First-principles data

Q: What does HISS give for SrIrRhSe6 (No. 149) (remark: without LO-TO splitting)?
A: The maximum zone-center phonon frequency (no LO-TO splitting) is 227 cm-1.

Task: estimate the HSE06 result for orthorhombic gallium(III) selenide (No. 44).
Answer: calculated E_g (direct) 1.720 eV
Experiment gives Ga2Se3 (α, sphalerite, F-43m) a smallest direct gap of 2.1 eV.

Task: estimate the SevenNet-l3i5 (machine-learned potential) result for Sr2Zn (No. 139).
Answer: bulk modulus B_0 20 GPa

Task: estimate the HSEsol result for PbSn2ZnS4 (Cm) (+3% biaxial strain in the (100) plane, other dimensions held).
Answer: calculated energy gap 1.7 eV

Q: What does PBEsol give for Zr3ScAu4 (No. 107)?
A: The formation energy per atom is -0.6 eV/atom.

Q: What does r²SCAN-L give for InGa2AlAs4 (Amm2) (-3% uniaxial strain along [100])?
A: The calculated energy gap is 0.5 eV.

Q: What does PBEsol give for Mo2RuCu (No. 65)?
A: The calculated energy gap is 0.0 eV.

Q: What does MACE-MPA-0 (machine-learned potential) give for Ag2NiSi (No. 194)?
A: The cell volume per atom is 16 Å³ per atom.

Task: estimate the r2SCAN result for RbLiCd3O4 (No. 8).
Answer: lowest optical-branch frequency at the BZ center (negative for an imaginary mode) 63.03 cm-1

Q: What does r2SCAN give for InPdAu6 (I4/mmm)?
A: The D(E) averaged from about 0.2 eV below to about 0.2 eV above E_F is 0.295 states/eV per atom.

Q: What does HSE06 give for CuAl2Si (P63/mmc)?
A: The D(E) averaged from about 0.2 eV below to about 0.2 eV above E_F is 0.325 states/eV per atom, the C11 is 76.53 GPa, the C12 is 119.9 GPa, the C13 is 78.58 GPa, the C33 is 76.42 GPa and the C44 is 24.57 GPa.

Q: What does r2SCAN give for La2Ag3Si (No. 25) (remark: doubtful: it relaxed to a cell whose proportions differ from the given one's by over 8%)?
A: The cell volume per atom is 25 Å³ per atom.

Q: What does rev-vdW-DF2 give for platinum disulfide (PtS2) (No. 166) (-3.6% biaxial strain in the (0001) plane)?
A: The a is 3.440 Å, the c-axis lattice parameter is 32.97 Å, the calculated density is 7.641 g/cc, the mean NN distance is 2.377 Å, the distance from platinum to the closest atom in its first coordination shell is 2.375 Å and the distance from platinum to the furthest atom in its first coordination sphere is 2.382 Å.
As measured, unstrained PtS2 (hexagonal, P-3m1) has a density of 7.66 g/cm³ (powder).

Task: estimate the r2SCAN result for Si5C (P-6m2) (-3% uniaxial strain along [1-100]).
Answer: D(E) averaged from about 0.4 eV below to about 0.4 eV above E_F 0.112 states/eV per atom, E_strain 7.390 meV per atom and uniaxial normal stress (compression negative) -4.894 GPa

Task: estimate the PBEsol result for Ga3B2As4Sb (No. 160).
Answer: formation energy per atom 0.1 eV/atom

Q: What does PBEsol give for wurtzite InP (P63mc) (remark: without LO-TO splitting)?
A: The maximum zone-center phonon frequency (no LO-TO splitting) is 329 cm-1.
When InP (F-43m) is measured, the highest zone-centre phonon is 304 cm⁻¹ (at room temperature, by Raman scattering, on a single crystal).

Q: What does vdW-DF2 give for Pt3O8 (No. 148)?
A: The D(E) averaged from about 0.4 eV below to about 0.4 eV above E_F is 0.737 states/eV per atom.

Q: What does PET-OMat-S+D3(BJ) (machine-learned potential) give for ordered In0.25Ga0.75Te0.5S0.5 (No. 156) (remark: without LO-TO splitting)?
A: The maximum zone-center phonon frequency (no LO-TO splitting) is 295 cm-1.

Task: estimate the r²SCAN-L result for Sc2MgO4 (No. 160).
Answer: harmonic mean of the directional hole effective masses 1.087 m0

Task: estimate the rev-vdW-DF2 result for SrLi2GeS2Se2 (No. 5).
Answer: cell volume per atom 23 Å³ per atom

Task: estimate the r2SCAN result for VTl2F4 (No. 139).
Answer: D(E) averaged from about 0.2 eV below to about 0.2 eV above E_F 0.177 states/eV per atom, spin polarisation in the vicinity of the Fermi level 81.12 % and maximum spin magnetic moment on a single atom 2.369 μB

Q: What does PBEsol give for MgMn3SeTe3 (No. 5) (on the lattice of MgMn3STe3)?
A: The ω_max(Γ) of the simulation cell is 287.8 cm-1 and the maximum spin magnetic moment on a single atom is 4.020 μB.

Task: estimate the PET-OMAD-S (machine-learned potential) result for Hf2RuPd (No. 225).
Answer: cell volume per atom 17 Å³ per atom

Task: estimate the HSE06 result for YSc3C2 (No. 166).
Answer: C33 139.3 GPa, C44 29.93 GPa, ω_max(Γ) of the simulation cell 574.8 cm-1, E_mix (ref. Y2C and Sc2C, both R-3m) 23.78 meV per atom, VRH Poisson's ratio 0.242 and speed of sound (longitudinal, polycrystalline) 6.519 km/s